Formula & Space group & System & experimental value & Functional & Remark & Result \\
\hline
ZnGeN2 & P-6m2 & on the lattice of ZnSiN2 & - & DFT (LDA) & - & density of states within about 0.2 eV of the Fermi energy 0.262 states/eV per atom; Fermi-surface average of vF 4.880 10⁵ m/s \\
YTaBr7Cl & P1 & +2.4% biaxial strain in the (100) plane, other dimensions held & - & PBE+D3(BJ) & - & average distance from each atom to its closest neighbor 2.538 Å; d_min(Cl–first shell) 2.402 Å; maximum distance from Cl to its first-shell neighbors 2.402 Å \\
rhombohedral ordered AlP0.5As0.5 & R3m & - & - & DFT (LDA) & - & ρ 3.139 g/cm³; average distance from each atom to its closest neighbor 2.375 Å; a 3.910 Å; lattice constant c 19.16 Å; shortest Al–X distance (X any atom) 2.355 Å \\
In2NAs & Pmn21 & +2.4% biaxial strain in the (001) plane & - & DFT-PBE & - & a 3.961 Å; lattice constant b 7.225 Å; lattice constant c 6.243 Å; ρ 5.922 g/cm³; average distance from each atom to its closest neighbor 2.328 Å; d_min(In–first shell) 2.214 Å \\
trigonal Ag6Se5Te & P3m1 & -4.5% biaxial strain in the (0001) plane & - & MACE-MPA-0 (machine-learned potential) & - & strain energy 17.37 meV atom⁻¹; mean in-plane stress σ∥ (positive = tensile) -2.307 GPa \\
Li2TaNbO6 & P4/m & at 20 GPa & - & PW91 & doubtful & directional harmonic mean hole mass ⟨1/mh*⟩⁻¹ 0.691 m₀ \\
tetragonal HfO6Sr2Ti & P4/mmm & - & - & MACE-MPA-0 (machine-learned potential) & - & ΔHf -3.40 eV atom⁻¹ \\
tetragonal AgNaO & P4/mmm & at 2.5 GPa & AgNaO (I-4m2) at ambient pressure: volume = 17.37 Å³/atom (diffraction) & DFT-PBEsol & - & mean atomic volume 14.7 Å^3/atom \\
monoclinic Al3CuTi2 & Cm & +1.5% biaxial strain in the (010) plane, other dimensions held & - & DFT-r2SCAN & - & calculated electronic band gap 0.00 eV \\
GaSb & P4/mmm & - & GaSb (F-43m): formation enthalpy = -43.9 kJ/mol (298 K) & DFT-PBEsol & - & ΔHf 0.10 eV atom⁻¹ \\
tetragonal AlCaLaO4 & I4mm & - & - & DFT-r2SCAN & - & minimum optical phonon frequency ω_min at the Γ point (imaginary modes negative) 140.5 cm^-1 \\
rhombohedral BaO3Ti & R3m & -1.2% biaxial strain in the (0001) plane & unstrained BaO3Ti (tetragonal, P4mm): smallest direct gap = 3.05 eV (single crystal, 298 K, from k^2 extrapolation, optical absorption edge) & r2SCANh & - & calculated lowest direct band-gap energy E_dir 4.053 eV \\
monoclinic ordered Si1.5Ge0.5C & Cc & +1.2% biaxial strain in the (001) plane & - & CHGNet 0.3.0 (machine-learned potential) & - & strain energy 3.409 meV atom⁻¹; mean in-plane stress σ∥ (positive = tensile) 3.354 GPa \\
CrNbO4 & Cmmm & - & - & DFT-PBEsol & - & ΔHf -2.43 eV atom⁻¹ \\
Cd2V2O7 & C2/m & -2.4% biaxial strain in the (001) plane & - & DFT-PBE & - & electron effective mass 1.56 m₀ \\
monoclinic Cr2N5Nb3 & C2/m & - & - & DFT-PBE & - & net spin moment 0.51 μ_B/atom \\
hexagonal AlGa2Sb3 & P63mc & - & - & PW91 & doubtful: the gap is so narrow that the bands may be inverted & electron effective mass 0.02 m₀ \\
tetragonal Fe2O6Sr3Zn & P4/mmm & - & - & SevenNet-l3i5 (machine-learned potential) & - & minimum optical phonon frequency ω_min at the Γ point (imaginary modes negative) 44.89 cm^-1 \\
trigonal Ca3I8Sn & P3m1 & +0.5% biaxial strain in the (0001) plane & - & HSE06@PBE & - & calculated lowest direct band-gap energy E_dir 2.836 eV \\
Ruddlesden–Popper O7Ru2Sr3 & I4/mmm & - & - & LAK & doubtful: it includes the strain energy of another functional's geometry & ΔHf -2.31 eV atom⁻¹ \\
InGa2AsSb2 & I-4m2 & +1% uniaxial strain along [100] & - & SevenNet-l3i5+D3(BJ) (machine-learned potential) & - & mean atomic volume 28.7 Å^3/atom \\
tetragonal ordered Ta0.5Nb0.5Ru3 & P4/mmm & - & - & PET-OMat-S (machine-learned potential) & - & ΔHf -0.14 eV atom⁻¹ \\
trigonal ordered Mg0.5Cd0.5S & P3m1 & -0.5% uniaxial strain along [1-100] & - & HSE06@PBE & - & calculated electronic band gap 2.82 eV \\
cubic CuIn2Sn & Fm-3m & - & - & DFT-PBE & without LO-TO splitting & highest-frequency Γ mode without LO–TO splitting 94 cm^-1 \\